First-principles data

* Cr2CoSe4 (No. 12), (001)-oriented surface, 10.9 Å thick layer: HSE06 (remark: doubtful: it includes the strain energy of another functional's geometry) surface energy 1.99 J/m2
* InSc2N3 (No. 59), (010)-oriented surface, 9.1 Å thick layer: r2SCAN calculated band gap 1.45 eV
* Ga3RhLa (No. 107), (100)-oriented surface, 4.3 Å thick layer: r2SCAN mean distance to the nearest neighbour 2.586 Å, distance between the film's outermost nuclei 2.632 Å, shortest distance between two atoms 2.472 Å
* AlV3 (No. 123), Ti_V center (9-fold site), site fraction 1/24: r2SCAN substitution energy -0.12 eV
* AlPt9La3B2 (No. 164), Lu_La center (6-fold site), site fraction 1/6: BEEF-vdW density of states within about 0.4 eV of the Fermi level 0.332 states/eV per atom
* Fe7Mn (No. 139), (100)-oriented surface, 9.9 Å thick layer: BEEF-vdW density of states within about 0.2 eV of the Fermi level 1.049 states/eV per atom, spin polarisation near the Fermi level 13.93 %, largest spin moment on one atom 2.675 μB
* Y5SiSe4 (No. 87), (100)-oriented surface, 18.1 Å thick layer: r2SCAN mean distance to the nearest neighbour 2.802 Å, distance between the film's outermost nuclei 17.67 Å, shortest distance between two atoms 2.716 Å
* fluorite-type In2Pt, (311)-oriented surface, 3.8 Å thick layer: HSE12 work function 3.73 eV
* V2BiYO8 (No. 119), (100)-oriented surface, 10.8 Å thick layer: SOGGA electron affinity 4.35 eV
* high-temperature hexagonal barium aluminate, Sc_Al center, site fraction 1/12: PBE0 calculated widest gap near the Fermi level 6.233 eV, calculated gap between filled and empty levels 6.233 eV; vs observed: BaAl2O4 (P63): optical gap = 6.5 eV (roughly, at 10 K, by ultraviolet excitation spectroscopy, on a powder)
* RhBa2 (No. 136): HISS density of states within about 0.4 eV of the Fermi level 0.721 states/eV per atom
* Ta2Cr2MoFe (C2/m): MS1 (remark: doubtful: it includes the strain energy of another functional's geometry) formation energy 0.07 eV/atom
* YCaS2 (No. 166), Mg_Ca center, site fraction 1/7: PBEsol density of states within about 0.4 eV of the Fermi level 0.330 states/eV per atom
* BiRh9P5 (No. 1), mid pair: HSE06 (remark: doubtful: it includes the strain energy of another functional's geometry) interaction energy of the pair (negative for attraction) 0.577 eV
* BiSn3In (No. 11): LDA density of states within about 0.2 eV of the Fermi level 0.514 states/eV per atom
* In3RuY (No. 221), neutral V_Y center, calculated in a cell of 30 atoms: r2SCAN density of states within about 0.4 eV of the Fermi level 0.476 states/eV per atom